First-principles data

compound  symmetry  case  functional  remark  calculated Eg [eV]  observed
Ru₃Pt₂CoFe₂  Pmm2, #25  -  DFT (PBEsol)  -  0.0  -
ordered LiCuSe₀.₅Te₀.₅  P4mm, #99  -  hybrid DFT (HSE06)  -  1.8  -
SnInSc₆C₂  Fm-3m, #225  +2% uniaxial strain along [110]  DFT (PBE)  -  0.0  -
ordered Sn₀.₅Si₀.₅O₂  P2₁, #4  at 5 GPa  HSE06@PBE  -  4.1  -
rubidium niobate  Pm, #6  on the lattice of KNbO3  HSE06@PBE  -  3.8  -
VSeClBr  Imm2, #44  on the lattice of VSClBr  PBE+D3(BJ)  -  0.0  -
ordered HgS₀.₂₅Se₀.₇₅  P3m1, #156  on the lattice of Cd4SSe3  MS2  -  0.0  -
ordered Hf₀.₅Zr₀.₂₅Ti₀.₂₅O₂  I-4, #82  +1.2% biaxial strain in the (100) plane  r2SCAN+D3(BJ)  -  3.8  -
ordered W₀.₅Mo₀.₅SSe  P-6m2, #187  -  GFN1-xTB (tight binding)  doubtful: it relaxed to a cell whose proportions differ from the given one's by over 8%  0.5  W0.5Mo0.5SSe (alloy, P63/mmc): optical gap 1.74 eV (nanostructure, UV-Vis absorbance)
lead titanium oxide  Amm2, #38  on the lattice of PbZrO3  DFT-LDA  -  2.4  -
rhombohedral bismuth triselenide  R-3m, #166  +3% biaxial strain in the (0001) plane  DFT-LDA  -  0.0  Bi2Se3 (layered, ambient-pressure phase, R-3m): band gap 0.16 eV (optical)
VZr₃O₈  Pm-3m, #221  -  HSE03  -  0.0  -
CdMg₂AsP  Pmm2, #25  -3.6% uniaxial strain along [010], other dimensions held  DFT (PBEsol)  -  0.0  -
rutile germanium oxide  P4₂/mnm, #136  at 10 GPa  PBE+D3  -  1.6  GeO2 (rutile, P42/mnm) at ambient pressure: band gap 4.68 eV
MgGeZnO₃  P3m1, #156  -  DFT (PBEsol)  -  0.6  -
manganese monogermanide  P2₁3, #198  +0.75% biaxial strain in the (001) plane  DFT (PBEsol)  -  0.0  unstrained MnGe (P213): band gap 0 eV (a metal, no gap)
ordered Sc₀.₅Al₀.₅N  R-3m, #166  -0.5% biaxial strain in the (10-10) plane  rev-vdW-DF2  -  0.7  -
Mo₆C₅  C2/m, #12  +0.8% biaxial strain in the (001) plane  PW91  -  0.0  -
TlGaTeSe  Amm2  -  DFT (r2SCAN)  -  0.7  -
MoW₂Ta  F-43m, #216  -  DFT (PBEsol)  -  0.0  -
Cd3HgSTe3  Pmm2  on the lattice of Zn3HgSTe3  DFT (PBEsol)  -  0.3  -
Al₃B₅N₈  Imm2, #44  at 1.5 GPa  vdW-DF-C09  -  2.3  -
SnCdO2  P4mm  -  HSE06@PBE  -  1.1  -
Lu₂F₃Cl₃  P-6m2, #187  -  hybrid DFT (HSE06)  -  5.9  -